Simulation summary

| compound | space group | system | method | result | lab value |
|---|---|---|---|---|---|
| orthorhombic PtSi | Pnma | - | PBE | total magnetic moment per atom 0.00 μ_B/atom | - |
| F6 K1 Mo2 Rb1 | I4/mmm, No. 139 | - | r²SCAN+U | total magnetic moment per atom 0.00 μ_B/atom | - |
| K1 Pd1 Sn4 | I4/mcm, No. 140 | - | r2SCAN | computed E_gap 0.00 eV | - |
| Cr2 Sc1 Si6 | C222, No. 21 | - | r2SCAN | G-modulus 110 GPa; E-modulus 259 GPa | - |
| manganous oxide | R-3m, No. 166 | - | r²SCAN+U | heat of formation -1.93 eV per atom | MnO (Fm-3m): formation enthalpy = -385.2 kJ/mol (powder, tabulated thermochemical value) |
| Cs2 Li2 Pb5 | Amm2, No. 38 | - | r2SCAN | theoretical density 5.97 g/cm^3; atomisation energy per atom 2.25 eV per atom; D(EF) 0.039 per eV per atom | - |
| rubidium hydrogen sulphate | P1, No. 1 | wavelength: 532 | at 532 nm, r²SCAN carried to HSE06's gap by Miller's rule | maximum phase-matched d_eff at 532 nm 0.53 pm/V; d_eff²/n³ for phase-matched SHG at 532 nm 0.085 pm²/V²; orientationally averaged second-order non-linear coefficient d for a 532 nm pump 0.58 pm/V; max. d_SHG (all polarizations parallel, λ = 532 nm) 1.01 pm/V | - |
| As2 Bi2 S5 Te1 | P-1, No. 2 | - | r²SCAN+D4 | average volume per atom 26.2 Å3/atom | - |
| lithium aluminium sulfate | P-4, No. 81 | compare: mixture | LDA against the same mixture | E(compound) − E(competing-phase mixture) in DFT-LDA 87 meV atom⁻¹ | - |
| Eu3 Ga2 | C2/c, No. 15 | - | r2SCAN | total magnetic moment per atom 4.36 μ_B/atom | - |
| Co4 Na1 O5 | Pm, No. 6 | - | r²SCAN+U | heat of formation -1.32 eV per atom | - |
| Al1 F9 H3 Lu1 | R3, No. 146 | - | r2SCAN | theoretical density 3.78 g/cm^3; formation energy with respect to competing phases 50 meV atom⁻¹; atomisation energy per atom 4.65 eV per atom | - |